First-principles data

We ran PBE+D3(BJ) on WHfS3Se (P3m1) and found that its ΔH_f is -1.07 eV/atom.
When Cs6Co2O5 (P42/mnm) is calculated with PBE+U, the atomic volume is 26.3 Å^3/atom.
We ran DFT (PBE) on cubic YTiO3 (Pm-3m) and found that its atomic volume is 11.7 Å^3/atom. Measurements on YTiO3 (Pnma) find a volume of 11.55 Å³/atom (293 K, diffraction).
When anatase titanium(IV) oxide (+2% biaxial strain parallel to (001)) is calculated with DFT (PBEsol), the wavenumber of the lowest-lying optical phonon at the Brillouin zone centre (negative if imaginary) is 88.42 cm^-1.
When rhombohedral magnesium diiodide (R-3m) (-2.4% biaxial strain parallel to (0001)) is calculated with PBE+D3(BJ), the wavenumber of the lowest-lying optical phonon at the Brillouin zone centre (negative if imaginary) is 66.20 cm^-1.
When AlNiCu (P3m1) is calculated with DFT (PBEsol), the atomic volume is 12.1 Å^3/atom.
When CoFe (Pm-3m) (+2% uniaxial strain along [111]) is calculated with DFT (PBEsol), the wavenumber of the lowest-lying optical phonon at the Brillouin zone centre (negative if imaginary) is 233.3 cm^-1.
We ran PBE+D3(BJ) on hexagonal WMoSe2Te2 (P-6m2) (remark: without LO-TO splitting) and found that its top zone-centre optical mode is 336 cm^-1.